{"compound": "PtS₂Cl₆", "space_group": "P1̄", "system": "at 4 GPa", "measured": "PtS2Cl6 (P-1): a = 4.339, b = 6.821, c = 8.174 Å (on the paper's own axes)", "method": "r2SCAN+D3(BJ)", "lattice parameter a [Å]": 4.765, "cell length b [Å]": 5.600, "c-axis length [Å]": 7.631, "mass density [g/cm³]": 4.089, "avg. NN distance r_NN [Å]": 2.103, "shortest Pt nearest-neighbour distance [Å]": 2.249}